r²SCAN shifted to the HSE06 gap with spin–orbit coupling run on PbZnBr4 in I41/amd finished: n(0) = 2.12, electronic dielectric constant = 4.48, refractive index at 589 nm = 2.24, zero-frequency electronic birefringence Δn(0) = 0.002, birefringence value (Δn) at λ = 589 nm = 0.018, Abbe number Vd = 11
r²SCAN shifted to the HSE06 gap run on monoclinic NaSrBeF5 in No. 15 finished: n(0) = 1.38, electronic dielectric constant = 1.92, refractive index at 589 nm = 1.39, zero-frequency electronic birefringence Δn(0) = 0.025, birefringence value (Δn) at λ = 589 nm = 0.025, Abbe number Vd = 110
r²SCAN shifted to the HSE06 gap run on tetragonal GeV4S8 in No. 119 finished: n(0) = 3.39, electronic dielectric constant = 11.5, refractive index at 589 nm = 3.27, direct absorption edge (α = 1 μm⁻¹) = 1.21 eV, theoretical optical absorption onset relative to Eg = 0.18 eV, direct absorption edge (α = 10 μm⁻¹) = 1.39 eV; vs lab value: GeV4S8 (cubic lacunar spinel, F-43m): electronic permittivity = 12.6 (single crystal, 100 K, infrared reflectivity)
r²SCAN+rVV10 shifted to the HSE06 gap run on cubic baria (BaO) in No. 223 finished: n(0) = 1.69, electronic dielectric constant = 2.85, refractive index at 589 nm = 1.73, direct absorption edge (α = 1 μm⁻¹) = 3.26 eV, theoretical optical absorption onset relative to Eg = 1.17 eV, direct absorption edge (α = 10 μm⁻¹) = 4.37 eV; vs lab value: BaO (Fm-3m): refractive index = 1.883 (extrapolated to infinite wavelength), electronic permittivity = 4 (square of refractive index)
r²SCAN shifted to the HSE06 gap run on monoclinic Na2Hg2OsO6 in No. 12 finished: n(0) = 2.19, electronic dielectric constant = 4.81, refractive index at 589 nm = 2.37, zero-frequency electronic birefringence Δn(0) = 0.468, birefringence value (Δn) at λ = 589 nm = 0.637, direct absorption edge (α = 1 μm⁻¹) = 2.27 eV
r²SCAN+rVV10 shifted to the HSE06 gap run on monoclinic C12H9ClN4Pt in No. 15 finished: n(0) = 1.97, electronic dielectric constant = 3.87, refractive index at 589 nm = 2.06, zero-frequency electronic birefringence Δn(0) = 0.537, birefringence value (Δn) at λ = 589 nm = 0.642, Abbe number Vd = 13
r²SCAN+rVV10 shifted to the HSE06 gap run on rhombohedral CsGdS2 in No. 166 finished: n(0) = 2.19, electronic dielectric constant = 4.81, refractive index at 589 nm = 2.30, zero-frequency electronic birefringence Δn(0) = 0.068, birefringence value (Δn) at λ = 589 nm = 0.088, Abbe number Vd = 14
r²SCAN+rVV10 shifted to the HSE06 gap run on monoclinic TlSnIF2 in No. 11 finished: n(0) = 2.20, electronic dielectric constant = 4.84, refractive index at 589 nm = 2.33, zero-frequency electronic birefringence Δn(0) = 0.195, birefringence value (Δn) at λ = 589 nm = 0.253, Abbe number Vd = 12
r²SCAN shifted to the HSE06 gap run on Ac2AlRhO6 in Fm-3m finished: n(0) = 2.14, electronic dielectric constant = 4.59, refractive index at 589 nm = 2.18, Abbe number Vd = 37, direct absorption edge (α = 1 μm⁻¹) = 4.03 eV, theoretical optical absorption onset relative to Eg = 0.92 eV
r²SCAN+U shifted to the HSE06 gap run on monoclinic RbVF4 in No. 15 finished: n(0) = 1.52, electronic dielectric constant = 2.30, refractive index at 589 nm = 1.53, zero-frequency electronic birefringence Δn(0) = 0.034, birefringence value (Δn) at λ = 589 nm = 0.028, Abbe number Vd = 35
r²SCAN+U+rVV10 shifted to the HSE06 gap run on rhombohedral Rb2KMn3Br9 in No. 166 finished: n(0) = 1.83, electronic dielectric constant = 3.36, refractive index at 589 nm = 1.88, zero-frequency electronic birefringence Δn(0) = 0.011, birefringence value (Δn) at λ = 589 nm = 0.011, Abbe number Vd = 29
r²SCAN shifted to the HSE06 gap run on hexagonal ScAl3C3 in No. 194 finished: n(0) = 2.98, electronic dielectric constant = 8.90, refractive index at 589 nm = 3.41, zero-frequency electronic birefringence Δn(0) = 0.163, birefringence value (Δn) at λ = 589 nm = 0.149, direct absorption edge (α = 1 μm⁻¹) = 2.31 eV
r²SCAN shifted to the HSE06 gap run on monoclinic Ba8Bi4O17 in No. 8 finished: n(0) = 2.19, electronic dielectric constant = 4.80, refractive index at 589 nm = 2.46, zero-frequency electronic birefringence Δn(0) = 0.064, birefringence value (Δn) at λ = 589 nm = 0.217, direct absorption edge (α = 1 μm⁻¹) = 1.91 eV
r²SCAN shifted to the HSE06 gap run on triclinic bismuth magnesium titanate (Bi2MgTiO6) in No. 1 finished: n(0) = 2.21, electronic dielectric constant = 4.90, refractive index at 589 nm = 2.29, zero-frequency electronic birefringence Δn(0) = 0.100, birefringence value (Δn) at λ = 589 nm = 0.116, Abbe number Vd = 23
r²SCAN shifted to the HSE06 gap run on orthorhombic Ca2CdO3 in No. 71 finished: n(0) = 1.95, electronic dielectric constant = 3.81, refractive index at 589 nm = 2.00, zero-frequency electronic birefringence Δn(0) = 0.014, birefringence value (Δn) at λ = 589 nm = 0.016, Abbe number Vd = 29
r²SCAN shifted to the HSE06 gap run on trigonal cesium hexafluoroosmate(IV) (Cs2OsF6) in No. 164 finished: n(0) = 1.58, electronic dielectric constant = 2.49, refractive index at 589 nm = 1.59, zero-frequency electronic birefringence Δn(0) = 0.025, birefringence value (Δn) at λ = 589 nm = 0.026, direct absorption edge (α = 1 μm⁻¹) = 6.63 eV
r²SCAN shifted to the HSE06 gap run on monoclinic Cu2ZnSiTe2Se2 in No. 5 finished: n(0) = 2.95, electronic dielectric constant = 8.70, refractive index at 589 nm = 3.41, zero-frequency electronic birefringence Δn(0) = 0.127, birefringence value (Δn) at λ = 589 nm = 0.225, direct absorption edge (α = 1 μm⁻¹) = 1.43 eV
r²SCAN+rVV10 shifted to the HSE06 gap run on triclinic C15H11NO in No. 2 finished: n(0) = 1.93, electronic dielectric constant = 3.72, refractive index at 589 nm = 2.04, zero-frequency electronic birefringence Δn(0) = 0.610, birefringence value (Δn) at λ = 589 nm = 0.759, Abbe number Vd = 10
r²SCAN shifted to the HSE06 gap run on triclinic KHg(HF2)F4 in No. 2 finished: n(0) = 1.65, electronic dielectric constant = 2.73, refractive index at 589 nm = 1.71, zero-frequency electronic birefringence Δn(0) = 0.375, birefringence value (Δn) at λ = 589 nm = 0.444, direct absorption edge (α = 1 μm⁻¹) = 3.13 eV
r²SCAN+rVV10 shifted to the HSE06 gap run on C10H10Ag3N3O12S2 in Pc finished: n(0) = 1.79, electronic dielectric constant = 3.19, refractive index at 589 nm = 1.83, zero-frequency electronic birefringence Δn(0) = 0.255, birefringence value (Δn) at λ = 589 nm = 0.290, Abbe number Vd = 26
r²SCAN shifted to the HSE06 gap run on rhombohedral Ba4Nb2WO12 in No. 160 finished: n(0) = 2.14, electronic dielectric constant = 4.56, refractive index at 589 nm = 2.19, zero-frequency electronic birefringence Δn(0) = 0.099, birefringence value (Δn) at λ = 589 nm = 0.108, Abbe number Vd = 27
r²SCAN shifted to the HSE06 gap run on trigonal BaPdIrO6 in No. 149 finished: n(0) = 2.55, electronic dielectric constant = 6.51, refractive index at 589 nm = 3.08, zero-frequency electronic birefringence Δn(0) = 0.307, birefringence value (Δn) at λ = 589 nm = 0.360, direct absorption edge (α = 1 μm⁻¹) = 1.93 eV
r²SCAN+rVV10 shifted to the HSE06 gap run on triclinic Sc(NH3)3Cl3 in No. 2 finished: n(0) = 1.66, electronic dielectric constant = 2.77, refractive index at 589 nm = 1.69, zero-frequency electronic birefringence Δn(0) = 0.019, birefringence value (Δn) at λ = 589 nm = 0.020, Abbe number Vd = 41
r²SCAN+U shifted to the HSE06 gap run on monoclinic Na2PbUBr8 in No. 10 finished: n(0) = 1.87, electronic dielectric constant = 3.48, refractive index at 589 nm = 1.93, zero-frequency electronic birefringence Δn(0) = 0.101, birefringence value (Δn) at λ = 589 nm = 0.124, direct absorption edge (α = 1 μm⁻¹) = 2.92 eV